DFT results

Mo2N (I41/amd) / HSEsol / spin moment at the Mo site: 0.00 Bohr magnetons
pyrite FeS2 (Pa-3) / PBE / longitudinal sound speed: 8.19 km/s / speed of sound (shear): 5.20 km/s / Debye temperature θD: 717 K; vs experiment: longitudinal speed of sound 8000 m/s, or 8 km/s (pyrite, average velocity for the mineral), transverse speed of sound 5.45 km/s (pyrite), Debye temperature 645 K (pyrite, calorimetric)
gamma-CsPbI3 (Pnma) / revTPSS / a-axis lattice constant: 9.084 Å / lattice constant b: 12.595 Å / c-axis length: 8.599 Å; vs experiment: a = 10.455, b = 4.801, c = 17.773 Å (powder X-ray diffraction, on the paper's own axes)
MnP-type GePt / LDA / E_form: -0.5 eV per atom; vs experiment: formation enthalpy -91 kJ/mol (by direct synthesis calorimetry)
NbRh3 (Pm-3m) / vdW-DF-cx / incompressibility: 279 GPa
fluorite-type CoSi2 (Fm-3m) / r2SCAN / V/N: 12 Å^3/atom; vs experiment: volume 12.87 Å³/atom (diffraction)
FeB-type YNi (Pnma) / r2SCAN / E_form: -0.4 eV per atom
Bi12O20Si (I23) / PBE+D3 / a-axis lattice constant: 10.127 Å; vs experiment: a = 10.104 Å (cubic, 296 K)
cubic diamond (C) / r2SCAN (remark: without LO-TO splitting) / ω_max(Γ): 1324 1/cm; vs experiment: highest zone-centre phonon 1332 cm⁻¹ (diamond, single crystal, Raman)
LaO3Rh (Pnma) / RPBE / V/N: 13 Å^3/atom; vs experiment: volume 12.43 Å³/atom (294 K, diffraction)
I2O6Pd (Pbca), after r2SCAN+rVV10 structural relaxation / G0W0@PBE / calculated band gap: 2.4 eV
BaNaO9P3 (P212121) / r2SCAN0 / E_form: -2.7 eV per atom